DFT results

1. C14 Mn$_2$Ti: r2SCAN (remark: doubtful) mean atomic volume 15.4 Å^3/atom; vs observed: volume 13.38 Å³/atom (diffraction)
2. AlGa$_2$P$_3$ [P3m1, no. 156], -1% biaxial strain in the (11-20) plane: MACE-MPA-0 (machine-learned potential) mean atomic volume 20.6 Å^3/atom
3. VTiGe$_4$ [F222, no. 22], -1.6% uniaxial strain along [100]: PBE mean atomic volume 15.3 Å^3/atom
4. Zr$_3$Sr$_2$BaO$_9$ [Cmmm, no. 65]: PBE mean atomic volume 14.8 Å^3/atom
5. Ga$_2$PAs [Pm, no. 6], Pm order with 44% unlike pairs: SevenNet-l3i5 (machine-learned potential) mean atomic volume 22.1 Å^3/atom
6. AlN [F-43m]: TPSS mean atomic volume 10.6 Å^3/atom; vs observed: AlN (P63mc): volume 10.43 Å³/atom (diffraction)
7. AlAuTeSe [Pmm2, no. 25], at 4 GPa: vdW-DF-C09 mean atomic volume 22.3 Å^3/atom
8. In$_3$PAs$_2$ [I-4m2, no. 119]: PBE mean atomic volume 28.5 Å^3/atom
9. AlGaPSb [Pmm2, no. 25]: rev-vdW-DF2 mean atomic volume 25.1 Å^3/atom
10. Zn$_4$Se$_3$S [Pm-3m, no. 221]: MACE-MPA-0 (machine-learned potential) mean atomic volume 18.6 Å^3/atom
11. Ta$_3$SbO$_{10}$ [Pm, no. 6], +0.75% uniaxial strain along [010]: PBE mean atomic volume 14.2 Å^3/atom
12. SnSiO$_4$ [Cmmm, no. 65], +0.5% biaxial strain in the (001) plane: LDA mean atomic volume 9.7 Å^3/atom
13. Mn2Ni3Zn [P4/mmm]: PBEsol mean atomic volume 11.7 Å^3/atom
14. Hf2WTaO8 [Cmmm]: LDA mean atomic volume 11.7 Å^3/atom
15. AlGaAs$_2$ [P3m1, no. 156]: PET-MAD-S 1.6 (machine-learned potential) mean atomic volume 22.9 Å^3/atom
16. CoPtCu [P3m1], -1.6% biaxial strain in the (0001) plane: PBEsol mean atomic volume 12.4 Å^3/atom
17. Ge$_3$C$_2$ [Cm, no. 8]: PBE mean atomic volume 14.2 Å^3/atom
18. Sn$_8$CuAu [C222, no. 21], -1.6% uniaxial strain along [010]: SevenNet-0 (machine-learned potential) mean atomic volume 25.3 Å^3/atom
19. fluorite-type PtSn2 [Fm-3m]: MACE-MPA-0 (machine-learned potential) mean atomic volume 23.5 Å^3/atom; vs observed: volume 22.25 Å³/atom (diffraction)
20. VCoO$_4$ [Cmmm, no. 65]: PBEsol mean atomic volume 9.0 Å^3/atom
21. Co$_4$WTi [F-43m, no. 216]: PBEsol mean atomic volume 11.6 Å^3/atom
22. Nb$_2$Ta$_3$C$_5$ [C2/m, no. 12], -1.2% biaxial strain in the (010) plane: PBEsol mean atomic volume 10.8 Å^3/atom
23. HfRuTi₂O₈ [#89]: PET-OMat-S (machine-learned potential) mean atomic volume 10.1 Å^3/atom
24. SiPbN$_2$F$_2$ [Cmmm, no. 65]: PBE+D3(BJ) (remark: doubtful) mean atomic volume 12.2 Å^3/atom